Simulation summary

At the PBE level, NaInS2 (R-3m) (under biaxial strain of +2.4% in the (0001) plane, other dimensions fixed) shows an energy difference ΔE with respect to the unstrained lattice of 8.973 meV per atom and an average in-plane stress (tensile positive) of 2.885 GPa.
At the WC level, KCdSb (P4/nmm) shows a V/N of 31.2 A^3/atom.
At the PBEsol level, WZrS4 (P1) (remark: doubtful: it includes the strain energy of another functional's geometry) shows a heat of formation of -0.69 eV per atom.
According to LDA, MoRu (P4/mmm) has a V/N of 14.1 A^3/atom.
According to PBEsol, YSc3InN5 (Cm) (under biaxial strain of +2% in the (010) plane, other dimensions fixed) (remark: doubtful) has an energy difference ΔE with respect to the unstrained lattice of 13.00 meV per atom.
According to LDA, a 2D slab of TiOBr has a density of states within about 0.2 eV of the Fermi energy of 0.511 states/eV per atom.
According to PBE0@PBE, WMo2S4Se2 (P3m1) (uniaxial strain ∥ [1-100]: +2.25%, transverse dimensions constant) has a theoretical smallest valence-to-conduction band gap at the same k-point of 2.153 eV.
According to PBEsol, TiZrO4 (P-4m2) has a density ρ of 5.427 g/cm^3, a mean nearest-neighbour distance of 1.982 Å, a cell parameter a of 3.478 Å, a lattice constant c of 5.138 Å and a mean distance between the titanium site and the 4 closest atoms of 1.955 Å. In experiments on TiZrO4 (orthorhombic, Pbcn), the density is 5.15 g/cm³ (theoretical density from unit cell).
At the LDA level, Si2GeSn (Pmm2) (+1% isotropic strain within the (001) plane) shows a cell parameter a of 4.064 Å, a b-axis length of 4.089 Å, a lattice constant c of 5.687 Å, a density ρ of 4.349 g/cm^3, a mean nearest-neighbour distance of 2.441 Å and a d_min(Si–first shell) of 2.393 Å.
At the PBEsol level, Zr3MoN4 (Cmmm) shows a V/N of 11.3 A^3/atom.
According to LAK, In4AsSb3 (R3m) (remark: doubtful) has a density of states within about 0.2 eV of the Fermi energy of 0.012 states/eV per atom.
According to optB88-vdW, Pb2SSe (R-3m) has a heat of formation of -0.68 eV per atom.
At the PBE level, Cd3F2Br2Cl2 (Fmmm) (uniaxial strain ∥ [001]: +1%, transverse dimensions constant) shows an electron band mass of 0.30 mₑ.
At the PBE level, B2 CoFe (Pm-3m) shows a V/N of 11.5 A^3/atom. In the lab, it shows a volume of 11.66 Å³/atom (diffraction).
According to PBE, InGa3N4 (Amm2) (-1.5% isotropic strain within the (010) plane) has a reciprocal of the direction-averaged inverse hole effective mass of 0.257 mₑ, an energy difference ΔE with respect to the unstrained lattice of 5.971 meV per atom and an average in-plane stress (tensile positive) of -4.916 GPa.
According to GLLB-SC, Na2PtH6 (Fm-3m) (+2% isotropic strain within the (001) plane) has a theoretical band gap of 5.96 eV.